Ag1 Au7 In2 Sn2 (C2/m, no. 12), Sb substitutional on Sn, 1 of 4 replaced | r2SCAN | lattice constant a: 5.619 Å | lattice constant b: 5.618 Å | lattice constant c: 17.29 Å | mean distance from the doped site to its 5 nearest neighbours: 2.834 Å | change in volume per atom: 0.224 %
Ti2Pd2Ni2InAl (P-4m2), Li substituting for Pd, 1 in 8 | r2SCAN | lattice constant a: 4.285 Å | lattice constant c: 6.298 Å | mean distance from the doped site to its 13 nearest neighbours: 2.769 Å | change in volume per atom: -0.549 %
Ag3 As1 O3 (R3c, no. 161) | r2SCAN | lattice constant a: 8.066 Å | lattice constant c: 10.57 Å | density: 7.471 g/cm³ | mean distance to the nearest neighbour: 1.980 Å | mean distance from As to its 3 nearest neighbours: 1.761 Å
Y3TaO7 (P-1), Cl substituting for O (site 1 of 7), 1 in 28 | HSE06 | lattice constant a: 6.316 Å | lattice constant b: 6.544 Å | lattice constant c: 7.559 Å | mean distance from the doped site to its nearest neighbour: 2.513 Å | change in volume per atom: 2.080 %
Al1 Ga1 N1 P1 (Pmc21, no. 26) | HSE06 | lattice constant a: 3.512 Å | lattice constant b: 6.049 Å | lattice constant c: 5.681 Å | density: 3.899 g/cm³ | mean distance to the nearest neighbour: 2.040 Å | shortest distance between two atoms: 1.897 Å
Ga1 In5 P5 Sb1 (Pmm2, no. 25) | r2SCAN | lattice constant a: 4.194 Å | lattice constant b: 4.197 Å | lattice constant c: 17.85 Å
Re1 S4 Se2 W2 (Cm, no. 8) | r²SCAN+D3(BJ) | lattice constant a: 12.73 Å | lattice constant b: 3.219 Å | lattice constant c: 9.711 Å | density: 8.287 g/cm³ | mean distance to the nearest neighbour: 2.418 Å | β of the conventional cell: 122.2 °
orthorhombic Cu2GeSe3, Mo substitutional on Cu, Mo doping level: 25% | r2SCAN | lattice constant a: 3.973 Å | lattice constant b: 12.16 Å | lattice constant c: 5.754 Å | mean distance from the doped site to its 4 nearest neighbours: 2.389 Å | change in volume per atom: 7.366 %
Al1 As2 Ga3 N2 (P3m1, no. 156), Se substitutional on As (next to 1 Al and 3 Ga), 1 of 8 replaced | PBEsol | lattice constant a: 3.564 Å | lattice constant c: 11.97 Å | mean distance from the doped site to its 4 nearest neighbours: 2.448 Å | change in volume per atom: 0.744 %
C2 N4 Sr1 Zn1 (P21/m, no. 11), Si substitutional on C (site 1 of 2), 1 of 8 replaced | r2SCAN | lattice constant a: 3.594 Å | lattice constant b: 6.391 Å | lattice constant c: 10.31 Å | mean distance from the doped site to its 2 nearest neighbours: 1.586 Å | change in volume per atom: 1.889 %
Pd1 Pt1 Sc2 (Fm-3m, no. 225) | r2SCAN | lattice constant a: 6.573 Å | density: 9.155 g/cm³ | mean distance to the nearest neighbour: 2.846 Å | shortest distance between two atoms: 2.846 Å
Ga1 Ni1 O4 Zn1 (Imma, no. 74) | r2SCAN | lattice constant a: 5.910 Å | lattice constant b: 5.919 Å | lattice constant c: 8.036 Å
Ru5Pt3 (C2/m) | r2SCAN | lattice constant a: 9.432 Å | lattice constant b: 5.414 Å | lattice constant c: 4.725 Å | density: 15.97 g/cm³ | mean distance to the nearest neighbour: 2.678 Å | β of the conventional cell: 110.0 °
delta-WN (P-6m2), B substituting for N, 3.7% B | r2SCAN | lattice constant a: 2.861 Å | lattice constant c: 2.881 Å | mean distance from the doped site to its 6 nearest neighbours: 2.197 Å | change in volume per atom: 0.325 %
Nb2 Rh1 V1 (P42/mmc, no. 131), W substitutional on vanadium, 1 of 8 replaced | r2SCAN | lattice constant a: 5.053 Å | lattice constant c: 5.007 Å | mean distance from the doped site to its 14 nearest neighbours: 2.938 Å | change in volume per atom: 0.367 %
Cr3Si-type Mo3Pt, Ga substitutional on Mo, 1 of 24 replaced | r2SCAN | lattice constant a: 4.984 Å | mean distance from the doped site to its 14 nearest neighbours: 2.896 Å | change in volume per atom: -0.057 %
S1 Sc4 Se5 (C2/m, no. 12) | r2SCAN | lattice constant a: 16.61 Å | lattice constant b: 3.819 Å | lattice constant c: 7.735 Å
Fe1 I4 Rb2 (P21, no. 4) | r2SCAN | lattice constant a: 7.848 Å | lattice constant b: 8.339 Å | lattice constant c: 10.24 Å
Pd3 Pt3 Rh1 (R-3, no. 148) | r2SCAN | lattice constant a: 7.308 Å | lattice constant c: 13.51 Å
Ag2 Ba1 Te2 (Pnma, no. 62), S substitutional on Te (site 2 of 2), 1 of 16 replaced | r2SCAN | lattice constant a: 10.96 Å | lattice constant b: 4.608 Å | lattice constant c: 11.88 Å | mean distance from the doped site to its 4 nearest neighbours: 2.667 Å | change in volume per atom: -1.213 %
In2AlN3 (Cm) | r2SCAN | lattice constant a: 12.40 Å | lattice constant b: 3.382 Å | lattice constant c: 8.133 Å
Mn1 S6 Ti1 Zr2 (R3, no. 146) | PBEsol | lattice constant a: 6.148 Å | lattice constant c: 17.37 Å
Pd7SnP2Te2 (I4/mmm), Cl substituting for Te, 1 in 4 | r2SCAN | lattice constant a: 3.928 Å | lattice constant c: 28.57 Å | mean distance from the doped site to its 5 nearest neighbours: 2.763 Å | change in volume per atom: -0.953 %
CsCu4S3 (P4/mmm) | r2SCAN | lattice constant a: 3.948 Å | lattice constant c: 9.690 Å [observed: a = 3.975, c = 9.689 Å (X-ray diffraction)]